DFT results

r²SCAN gives TiGaAcSrO6 in No. 216 a cell volume per atom of 12.1 Å^3/atom.

r²SCAN gives Nb4ScC4N in No. 139 a magnetic moment of 0.00 μ_B/atom.

r²SCAN predicts that ordered In0.25Al0.75As (103) in No. 121 has a surface energy σ of 0.95 J/m^2.

r2SCAN+U predicts that VCrO4 in No. 12 (remark: without LO-TO splitting) has an ω_max(Γ) of 914 cm⁻¹. In the lab, VCrO4 (Cmcm) shows a highest zone-centre phonon of 930 cm⁻¹ (powder, Raman spectroscopy).

HSE06 gives Ga3Mg3N5 in No. 14 a cell volume per atom of 11.8 Å^3/atom.

r²SCAN gives Tc4MoSi3 (110) in No. 140 a surface energy σ of 2.33 J/m^2.

r2SCAN+rVV10 gives Ga2Mg3Te4 in No. 141 a D_calc of 4.22 g cm⁻³, an energy relative to competing phases of 30 meV atom⁻¹ and an atomisation energy per atom of 3.14 eV atom⁻¹.

r2SCAN+rVV10 predicts that AlIrSe3 in R3m (temperature: 300) has a maximum directional lattice thermal conductivity at 300 K from the Boltzmann transport equation with r2SCAN of 35.07 W/(m·K), a mean κ_lat at 300 K with no phonon–isotope scattering (r2SCAN phonon BTE) of 25.66 W/(m·K), a four-phonon contribution to the total scattering rate of heat-carrying phonons at 300 K (BTE, r2SCAN) of 5.0 %, a κ-weighted median phonon MFP (r2SCAN, BTE, 300 K) of 103.8 nm, a κL along a at 300 K (BTE, r2SCAN) of 35.07 W/(m·K) and a component of the lattice thermal conductivity tensor along b at 300 K (DFT-r2SCAN, BTE) of 35.07 W/(m·K).